Simulation summary

Formula, Symmetry, System, observed, Method, Remark, Magnetization M [μ_B/atom]
CuFeSb, "P4/nmm, no. 129", -, "saturation moment per atom 0.5667 μB (polycrystal, 2 K, SQUID magnetometry)", r2SCAN meta-GGA, -, 0.9
TiCu7, "Fm-3m, no. 225", -, -, PBEsol+SOC, -, 0.1
VSi4C5, P3m1, -, -, N12-SX, -, 0.1
Mn7Al2, "P-3m1, no. 164", -, -, HSE03, -, 3.2
Mg2YFe2, "I4/mmm, no. 139", -, -, r2SCAN+SOC, -, 0.8
VAu2, "I4/mmm, no. 139", -, -, SCAN+rVV10, not the ground state, 0.7
MgFe2O3, "C2/m, no. 12", -, -, r2SCAN+rVV10, not the ground state, 0.0
Ni2PtMn, P4/mmm, on the lattice of Ni2PtPd, -, r2SCAN meta-GGA, -, 1.4
L12 FePd3, Pm-3m, -, saturation moment per atom 1.09 μB (experimental moment per formula unit), DFT-LDA, -, 1.0
1T-MnSe2, P-3m1, -, "MnSe2 (P-3m1): saturation moment per atom 1.3 μB (monolayer, film, approximate, MBE-grown on GaSe-seeded GaAs)", rVV10, -, 1.0
HfCoNiSi2, "I-4m2, no. 119", -, -, vdW-DF-C09, -, 0.0
FeNi2HgN, "P4/mmm, no. 123", lattice parameters set to FeNi2ZnN values, -, OFR2, "doubtful: a control may not isolate what it is meant to, or may not be quite as described", 0.4
PdNi4, "I4/m, no. 87", -, -, r2SCAN meta-GGA, -, 0.7
CrHfAs2, "P-3m1, no. 164", "(0001) biaxial strain, ε = -2%", -, N12, -, 0.0
ZnNi5V4O16, "C2/m, no. 12", -, -, DFT (PBEsol), -, 0.4
Y2FeZnO6, R-3, on the lattice of La2FeZnO6, -, DFT (PBEsol), -, 0.2
Cu4MnSe4, "I-42m, no. 121", at a pressure of 4 GPa, -, HSE06 hybrid DFT, -, 0.3
cobalt monoboride, "P63/mmc, no. 194", lattice parameters set to PtB values, -, DFT (PBEsol), -, 0.0
Ru2CoNi2, "C2/m, no. 12", -, -, HSEsol, doubtful: the cell isn't fully relaxed, 0.9
Bi2CrAlO6, R3, -, -, B3PW91, -, 0.3
1T-vanadium diselenide, "P-3m1, no. 164", "+2% [0001] uniaxial strain, lateral dimensions fixed", -, HSE12s, -, 0.4
Mn2CoSi, "F-43m, no. 216", lattice parameters set to Mn2RuSi values, -, DFT (PBEsol), doubtful, 0.8
Cr5NiPt2N2, "I4/mmm, no. 139", -, -, rev-vdW-DF2, doubtful, 0.4
RuCoPbO6, "P312, no. 149", -, -, r2SCAN meta-GGA, -, 0.1
L12 Fe3Ga, -, "(001) biaxial strain, ε = +1%", -, LAK, -, 2.0
TaCo5, "Cmmm, no. 65", -, -, r2SCAN+rVV10, -, 1.1
B2 CoFe, -, -, "saturation moment per atom 2.35 μB (CuZn type, 0 K, ordered state)", HISS, -, 2.5
L10 MnNi, -, -, -, r2SCAN meta-GGA, -, 0.0
CeHI2, "P63/mmc, no. 194", -, -, rVV10+SOC, -, 0.2
DyIrSi3, "I4mm, no. 107", -, -, r2SCAN meta-GGA, -, 0.9
MnFePt2Ni4, "C222, no. 21", -, -, r2SCAN meta-GGA, -, 1.3
CoPt2Pd2, I4mm, on the lattice of CoPt2Ni2, -, mBEEF, -, 0.6